| Compound | Space group | Case | Theory | Remark | Result | measured |
|---|---|---|---|---|---|---|
| a shorted capacitor of polar (Pca21) Hf0.5Zr0.5O2 (111) between Ru(0001) electrodes | - | 6 cation planes thick, ordered alloy, hcp Ru strained to fit the film, abrupt single-domain model, polarization counted from cubic fluorite, with 1/2 O added and 1/2 H added for each outermost cation at its top interface, at the bottom electrode | PBEsol on r2SCAN+rVV10 geometries | the same calculation in r2SCAN+rVV10 missed its lab check; includes any change in the interface's bonding | change in the electron barrier on polarization switching (pointing away from the electrode minus toward it) -0.09 eV | - |
| O on As's site in free-standing monolayer arsenene (buckled honeycomb) | - | - | r2SCAN+rVV10 | - | most stable charge with Fermi level in mid gap 0.00 e | - |
| reduced-density amorphous InGaZnO₄ (ρ = 5.24 g cm⁻³) | - | H atom (neighbours Zn at 1.74 Å (which has 3 O), In at 1.94 Å (3 O); nearest O at 3.05 and 3.08 Å) at an O vacancy holding one H (charge 0; as H on metal; the missing O was bonded to 2 In and 2 Zn; nearest metals In at 1.8 Å, In at 2.2 Å, Zn at 2.3 Å, Zn at 2.5 Å and Ga at 4.0 Å) | LAK on r2SCAN geometries | a learned potential made the glass; this form is never the stable one in HSE06 | net s spin on the atom (in its PAW sphere) 0.037 electrons | - |
| Al at the Σ13 (31-40)[0001] symmetric tilt grain boundary in hcp Ru | - | one solute atom per 0.83 nm² | DFT-r2SCAN | not checked against measurements; the host has moments that may be an artifact | free-surface segregation energy from a substitutional site in bulk Ru (negative if bound) (solute left where the cleavage finds it) -1.13 eV | - |
| bixbyite In₂O₃ | Ia-3 | Zn_In–Hᵢ pair, charge +1, spin 1/2, on the In site with 6 O at a mean 2.19 Å, about C1 symmetry, nucleus: In with 6 O at 2.14 to 2.21 Å, 2.16 Å from the atom with the most spin | DFT-HSE06 | - | quadrupole coupling eQVzz/h of ¹¹⁵In -85.9 MHz; field-gradient asymmetry η 0.25; net spin on the atom (in its Voronoi cell) -0.009 electrons; net s spin on the atom (in its PAW sphere) -0.005 electrons; net p spin on the atom (in its PAW sphere) -0.007 electrons; net d spin on the atom (in its PAW sphere) -0.001 electrons | - |
| Ag in place of one Mo atom 2.4 Å below the Si-terminated Mo3Si(110) surface | - | - | r2SCAN+rVV10 on rescaled rev-vdW-DF2 geometries | the same calculation in rev-vdW-DF2 missed its lab check on pure metals | substitution energy (Ag taken from solid Ag, Mo returned to solid Mo) 2.63 eV; segregation energy (from the like site 4.1 Å deep, negative if this site is favored) -0.34 eV | - |
| amorphous InGaO_x (In/Ga = 1/5) | - | O atom (bonded to 3 Ga at 1.87 to 1.98 Å), quenched structure 2, no defects | HSE06 on r2SCAN geometries | such values missed their lab check; a learned potential made the glass | quadrupole coupling C_Q of ¹⁷O 4.92 MHz | - |
| the reaction Al(CH3CH(CH2)CH3)3Cl* → Al(CH3CH(CH2)CH3)2Cl* + CH3CH(CH2)CH3* on Al/Ir-terminated IrAl(110) | - | - | harmonic transition-state theory on optB88-vdW//rev-vdW-DF2 | the same calculation in rev-vdW-DF2 missed its lab check on barriers; a bond is so stretched that an adsorbate may be little more than its pieces; the path may not begin at the reactant's pose; DFT didn't follow the whole path | log10 of the forward rate constant in s⁻¹ (200 °C) 11.8; log10 of the forward rate constant in s⁻¹ (300 °C) 12.0; log10 of the forward rate constant in s⁻¹ (400 °C) 12.2 | - |
| the reaction NH3* + Cl* → NH2* + HCl* on Si-terminated NiSi2(111) | - | - | RPBE//rev-vdW-DF2 | not checked against measurements | reaction energy (each species adsorbed separately) 0.97 eV | - |
| a-SiO₂ (4.1 OH/nm²) | - | reaction [CO2]H* + RuO4 → [CO2]ORuO2(OH)* at a full inhibitor layer of HCOOH (bound by HCOOH + OH* → CHO2* + H2O; 4.1 per nm²), less one molecule per cell,, slab cell with a surface area of 1.45 nm² | HSE06-D3(BJ)//r2SCAN+rVV10 | not checked against measurements; one patch of a glass that a learned potential made; the reference layer relaxed to a lower form; the slab has a lower form | transition-state energy (relative to the separated reactants) 0.16 eV; activation barrier (from the adsorbed state) 0.87 eV; reaction energy (from the separated reactants to the adsorbed products) -2.64 eV | - |
| a-Al₂O₃ (7.2 OH/nm²) | - | reaction WF6 → WF5* + F* at a full inhibitor layer of aniline (bound by aniline + OH* → C6H6N* + H2O; 4.5 per nm²), less one molecule per cell,, slab cell with a surface area of 1.11 nm² | optB88-vdW//r2SCAN+rVV10 | not checked against measurements; one patch of a glass that a learned potential made; the slab has a lower form | reaction energy (from the separated reactants to the adsorbed products) -0.44 eV | - |
| the gas-phase reaction ZnMe2(thf) → ZnMe2 + THF | - | thf: tetrahydrofuran | CCSD(T)//PBE0-D3(BJ) | not checked against measurements | bond dissociation enthalpy at 298 K 34.0 kJ/mol | - |
| gas-phase dissociative electron attachment e⁻ + Cu(acac)(CNMe) → Cu(acac) + CNMe⁻ (as loosely held pieces) | - | CNMe: methyl isocyanide, acac: acetylacetonato | ωB97M-V//ωB97X-D3(BJ) | not checked against measurements | thermochemical threshold energy at 0 K 1.90 eV | - |
| ligand-exchange pathway from WF₆ + TiCl₄ to WClF₅ + TiCl₃F in the gas phase | - | - | r2SCAN-D4//ωB97X-D3(BJ) | not checked against measurements | transition-state enthalpy at 298 K (relative to the separated reactants, singlet path, step 1 of 2) 50.5 kJ/mol | - |
| amorphous Si₃N₄ with 4.3 NH₂ and 4.3 NH per 100 Å² of surface | - | reaction NH2* + iPrOH → OiPr* + NH3 (iPrOH = isopropanol), slab cell with a surface area of 1.16 nm² | rev-vdW-DF2//r2SCAN+rVV10 | not checked against measurements; its edge-sharing tetrahedra may be unusually reactive; one patch of a glass that a learned potential made; the slab has a lower form | reaction energy (from the separated reactants to the adsorbed products) -1.18 eV; reaction energy (from the separated reactants to the separated products) -0.70 eV; desorption energy of the gaseous product 0.48 eV | - |
| Pt(111) bearing 0.9 terrace Br per nm² | - | etch step *Pt + *Br → PtBr(g) (the Pt is an adatom, and takes Br from the terrace), A = 1.07 nm² per surface cell | RPBE//r2SCAN+rVV10 | not checked against measurements; another form of the site takes a further ligand with no barrier; its electronic state is in doubt; the open-shell product is less sure; the saddle may be that of another motion | overall barrier (largest rise from any state to a later one, desorption included) 3.04 eV | - |
| cubic BAs | F-43m | Hᵢ, 1E20 defects/cc, defect charge -1, free-carrier scattering off | PBEsol (partly with r2SCAN force constants) + T-matrix and Boltzmann transport | the same calculation in r2SCAN missed its lab check on dopants that give free carriers; from a small supercell, whose images affect the defect strongly | lattice thermal conductivity at 300 K (with only the defect's force-constant change, as if it had no mass) 194 W/(m K) | - |
| the reaction 10 TaN(s) + N2H4(g) → 2 Ta5N6(s) + 2 H2(g) | - | - | r2SCAN+rVV10//rev-vdW-DF2 | not checked against measurements | electronic reaction energy -1.81 eV; reaction free energy with each gas at 1 bar (200 °C) -2.90 eV; reaction free energy with each gas at 1 bar (300 °C) -3.02 eV; reaction free energy with each gas at 1 bar (400 °C) -3.14 eV | - |
| gas-phase dissociative ionization e⁻ + ZnMe(OH) → Zn(OH)⁺ + CH3 + 2 e⁻ | - | - | CCSD(T)//ωB97X-D3(BJ) | not checked against measurements | thermochemical threshold energy at 0 K 11.93 eV | - |
| B substituting for Si at the coincidence interface of tetragonal WSi2(110) with Ti-terminated TiN(111) | - | most stable site, one solute atom per 0.71 nm², matched at 4:9 surface cells, rotated by 0.2°, TiN strained by 1.2% and 0.4% | DFT-r2SCAN | an idealized interface, with no sites tried inside the TiN | shortest B-W distance from the solute 2.30 Å; shortest B-Si distance from the solute 2.33 Å; shortest B-Ti distance from the solute 2.34 Å; Bader charge of the B solute -0.82 e; Hirshfeld magnetic moment of the B solute 0.00 μB; Voronoi volume of the B solute 11.6 Å³ | - |
| Si–N scission of a water-solvated silicon nitride cluster (Si(NH₂)₃-NHSi(OH)₃) by HF in combination with the H₃O⁺ cation | - | microsolvated by 3 additional H2O, c(preassociated etchant) = 1 mol/L, associative path | ωB97M-V/C-PCM//B3LYP-D4 | this method missed its lab check; the change with temperature is unreliable; probably overstates the barrier, as another protonated group would leave first; another path, with a much lower barrier, may be taken instead; ωB97M-V's Si-N barriers are far below those from measured etch rates | log10 of the Eyring rate per bond in s⁻¹ (80 °C, 1 mol/L of preassociated etchant) -1.0 | - |
| Si dangling bond (backed by three N) with added H near the interface of SiO2 on Si3N4 | - | 6.8 Å from interface 1 on the amorphous Si₃N₄ side | DFT-r2SCAN | one site in one model; this method missed its lab check | Si-H bond length (charge state 0) 1.459 Å; harmonic Si-H stretch wavenumber (charge state 0) 2328 cm-1; anharmonic Si-H stretch wavenumber (charge state 0) 2257 cm-1; harmonic Si-D stretch wavenumber (charge state 0) 1675 cm-1; anharmonic Si-D stretch wavenumber (charge state 0) 1638 cm-1 | - |
| the gas-phase reaction Ti(OMe)4 + SiH4 → TiH(OMe)3 + SiH3(OMe) | - | - | transition-state theory on ωB97M-V//PBE0-D3(BJ) | not checked against measurements; the saddle lies below the separated products; a lower saddle may have been missed | log10 of the rate per molecule in s⁻¹ under 100 Pa of the co-reactant (200 °C) -4.0; log10 of the rate per molecule in s⁻¹ under 100 Pa of the co-reactant (300 °C) -2.9; log10 of the rate per molecule in s⁻¹ under 100 Pa of the co-reactant (400 °C) -2.2 | - |
| surface reaction CHNC* + O* ⟶ CNC* + OH* on the Co(0001) slab | - | - | rev-vdW-DF2 | not checked against measurements | reaction energy (each species adsorbed separately) 0.36 eV | - |
| N on O's site in amorphous In-Ga-Zn oxide (In:Ga:Zn = 2:1:1) | - | at an O site originally bonded to Ga at 1.86 Å, Ga at 1.88 Å, Zn at 2.10 Å, In at 2.14 Å | DFT-HSE06 | a learned potential made the glass; not checked against measurements, and a related check on crystals missed; one site in one model | reaction energy of filling the O vacancy (negative if favourable) (from ½N2, charge 0 when empty and -1 when filled, Fermi level at the conduction band minimum) -0.50 eV; reaction energy of filling the O vacancy (negative if favourable) (from ½N2, charge +2 when empty and -1 when filled, Fermi level at the conduction band minimum) -0.69 eV | - |
| surface decomposition of SiClI₂* to SiClI* + I* on the Si termination of tetragonal-phase MoSi₂(112) | - | - | rev-vdW-DF2 | this method missed its lab check | activation barrier from the adsorbed reactant 0.03 eV | - |
| CaAg₂Ge₂ | I4/mmm | - | DFT-PBEsol | - | lattice constant a 4.2915 Å; lattice constant c 10.7717 Å | a = 4.33, c = 10.93 Å (diffraction) |
| a free-standing (001) film of 4 cation layers cut from tetragonal (P42/nmc) Hf0.5Zr0.5O2 | - | indexed on a 3.6 × 3.6 × 5.2 Å cell, Hf and Zr in alternate planes, with 2 H2O taken up on each face per 26 Å² cell | PBEsol on r2SCAN+rVV10 geometries | not checked against measurements; it may have no barrier to the lower form; only metastable | energy relative to the bulk monoclinic (P21/c) phase and free H2O at 0 K 54.2 meV per cation | - |
| bilayer of α-In2Se3-type Ga2Se3 (fourfold side down) in AbBcA CaAbC stacking | - | stacking sequence read from the bottom up, capital letters denote anions | HSE06 on r2SCAN+rVV10 geometries | not checked against measurements | calculated band gap 0.59 eV | - |
| dissociation of GeS₂⁻ into GeS and S⁻ in the gas phase | - | - | ωB97M-V//ωB97X-D3(BJ) | not checked against measurements | dissociation energy at 0 K 2.49 eV | - |
| antipolar o-HfO₂ (Pbca) containing 6.25% La and 3.12% Ce on a cation basis plus compensating V_O on 1.56% of the O sublattice | - | fully relaxed, single Hf₂₉La₂CeO₆₃ SQS | r2SCAN+rVV10 | - | volume per cation site 33.85 Å³ | - |
| gaseous NiHI | - | - | ωB97M-V//PBE0-D3(BJ) | - | energy of the broken-symmetry singlet relative to the triplet 46.3 kJ/mol | - |